Computed values

DFT (PBEsol) predicts that Sc3GeTe2 in Fddd has a volume of 23.1 Å³/atom.
When Li2SeO4 (R-3) is measured, the volume is 12.41 Å³/atom (diffraction). DFT (PBEsol) gives Li2SeO4 in P4122 a volume of 9.8 Å³/atom.
DFT (r2SCAN) predicts that SnGeTeS3 in P1 has a volume of 29.8 Å³/atom.
PET-OMat-S (machine-learned potential) predicts that B4Si4Ge4As3P in P2 has a volume of 17.1 Å³/atom.
DFT (PBEsol) gives ordered Zn0.75Hg0.25S in P63mc a volume of 20.6 Å³/atom.
r2SCAN+D3(BJ) gives ordered ZnS0.8Te0.2 in I-4 a volume of 20.8 Å³/atom.
hybrid DFT (HSE06) predicts that Cd4ZnSeSTe3 in Cm has a volume of 30.5 Å³/atom.
DFT-LDA predicts that Cd2MgSSe2 in Immm has a volume of 20.4 Å³/atom.
HSEsol gives Co5GaB2 in Immm (remark: doubtful: it relaxed to a cell whose proportions differ from the given one's by over 8%) a volume of 10.0 Å³/atom.
r2SCAN+SOC predicts that IrRu4Sc6 in Imm2 has a volume of 17.7 Å³/atom.
MS2 gives ordered W0.25Mo0.75 in Fm-3m a volume of 15.5 Å³/atom.
DFT (PBEsol) predicts that BiSc2Te in C2/m has a volume of 25.3 Å³/atom.
Measurements on Po (Pm-3m) find a volume of 37.43 Å³/atom (283 K, diffraction). DFT (PBEsol) gives simple cubic Po a volume of 35.8 Å³/atom.
DFT (PBEsol) predicts that Ca4S3 in R-3m has a volume of 25.1 Å³/atom.
SevenNet-0 (machine-learned potential) gives Ni2CoMoSi5 in Imm2 a volume of 13.4 Å³/atom.
EAM (force field) predicts that CoNi3Al3 in Imm2 has a volume of 11.7 Å³/atom.